First-principles data

Y2GaAlN4 (C2/m), -1% uniaxial strain along [010]
functional: HSE06
calculated lowest direct bandgap: 2.775 eV
strain energy per atom: 0.509 meV atom⁻¹
uniaxial tensile stress (negative in compression): -1.437 GPa

BeCd2SeTe2 (Imm2)
functional: HSE06
calculated lowest direct bandgap: 1.768 eV

MgGeN2 (R-3m), under uniaxial strain of +1% in the [1-100] direction
functional: r2SCAN+D3(BJ)
calculated lowest direct bandgap: 3.545 eV
expt.: MgGeN2 (Pna21): band gap 4.28 eV (film, optical transmittance)

Mg3Nb6O11 (P-3m1), -0.75% biaxial strain in the (10-10) plane
functional: GW (G0W0@r2SCAN)
calculated lowest direct bandgap: 1.674 eV

SrSbAsO6 (P-31m)
functional: evGW0@PBEsol
calculated lowest direct bandgap: 5.592 eV

C18H14O2Se2 (P-1), +1.5% biaxial strain in the (001) plane
functional: r2SCAN+D3(BJ)
calculated lowest direct bandgap: 1.114 eV

PbCdS2 (P3m1), at 1 GPa
functional: HSE06@PBE
calculated lowest direct bandgap: 2.504 eV

open-framework Si (Si24), under uniaxial strain of +0.8% in the [001] direction
functional: LDA
calculated lowest direct bandgap: 0.504 eV
expt.: unstrained Si (Cmcm): smallest direct gap 1.39 eV (powder, optical absorption edge)

LiBaAgHfS4 (P-42c)
functional: PBEsol
calculated lowest direct bandgap: 1.610 eV

Cs2GeF6 (Fm-3m)
functional: HISS
calculated lowest direct bandgap: 9.946 eV

Li6UO6 (R-3m), +3% uniaxial deformation along [1-100], cell otherwise fixed
functional: HSE06
calculated lowest direct bandgap: 4.010 eV

pyrite-type SiN2, +1.2% (001) biaxial strain
functional: HSE06
calculated lowest direct bandgap: 7.289 eV
strain energy per atom: 5.391 meV atom⁻¹
mean in-plane normal stress in the tension-positive convention: 10.15 GPa